Calculated properties

We ran PBE on Mo3CrCN3 in Pm and found that its volume is 9.8 Å³ per atom.
When purple plague (Al2Au) in No. 225 (at 10 gigapascals) is calculated with r2SCAN, the volume is 16.9 Å³ per atom. Measurements on Al2Au (Fm-3m) at ambient pressure find a volume of 18.00 Å³/atom (diffraction).
We ran PBE on ordered In0.5Ga0.5AlO3 in No. 146 (+4.5% uniaxial strain parallel to [1-100]) and found that its volume is 10.3 Å³ per atom.
We ran r2SCAN on Hf2CaO5 in No. 63 (under biaxial strain of -0.75% in the (001) plane) and found that its volume is 14.3 Å³ per atom.
When Y2PTe2Se in No. 164 is calculated with PBEsol, the volume is 24.8 Å³ per atom.
When NbZrO4 in No. 123 is calculated with r2SCAN, the volume is 10.6 Å³ per atom.
When ZrGe2O in Cmmm is calculated with PBEsol, the volume is 16.4 Å³ per atom.
When MoRe2O9 in No. 123 (-2% uniaxial strain parallel to [110]) is calculated with MACE-MPA-0 (machine-learned potential), the volume is 13.8 Å³ per atom.
When Cd2SrAs2 in No. 164 (+2% uniaxial strain parallel to [1-100]) is calculated with optB88-vdW, the volume is 26.5 Å³ per atom.
We ran PET-OMat-S (machine-learned potential) on 15R-SiC (under biaxial strain of -0.75% in the (0001) plane) and found that its volume is 10.3 Å³ per atom. Experiment gives unstrained SiC (P3m1) a volume of 10.34 Å³/atom (diffraction).
We ran PET-OMat-S (machine-learned potential) on double perovskite WCoBa2O6 (under biaxial strain of +1.5% in the (001) plane) and found that its volume is 14.1 Å³ per atom. As measured, unstrained WCoBa2O6 (Fm-3m) has a volume of 13.33 Å³/atom (diffraction).
When γ-InSe is calculated with LDA, the volume is 27.5 Å³ per atom.
We ran MACE-MPA-0 (machine-learned potential) on ZrGeSiO6 in No. 3 and found that its volume is 18.7 Å³ per atom.
We ran EAM (force field) on NiPtCo2Fe4 in No. 12 (under biaxial strain of +2% in the (001) plane) and found that its volume is 11.8 Å³ per atom.
We ran r2SCAN on ordered Si0.5Ge0.5 in No. 38 (under biaxial strain of +2.4% in the (100) plane) and found that its volume is 22.3 Å³ per atom.
We ran PBEsol on SbGaNP in No. 6 (-0.75% uniaxial strain parallel to [001]) and found that its volume is 18.5 Å³ per atom.